Crystal, Symmetry, System, Method, Calculated smallest valence-to-conduction band gap at the same k-point [eV], expt.
B1 strontium oxide, -, under 6 GPa pressure, GW (G0W0@PBE), 4.963, "SrO (Fm-3m): smallest direct gap 5.79 eV (at X, at an unstated temperature, by optical measurements, on a single crystal)"
boron nitride, P6_3/mmc, -, HSE06@PBE, 6.516, "BN (hexagonal (layered), P63/mmc): smallest direct gap 6.42 eV (film, 300 K, photocurrent excitation spectroscopy)"
ScInAlN3, P3m1, on the lattice of ScInGaN3, DFT-LDA, 2.203, -
wurtzite gallium nitride, P6_3mc, -0.8% isotropic strain within the (11-20) plane, r2SCAN meta-GGA, 2.399, unstrained GaN (P63mc): band gap 3.42 eV (direct)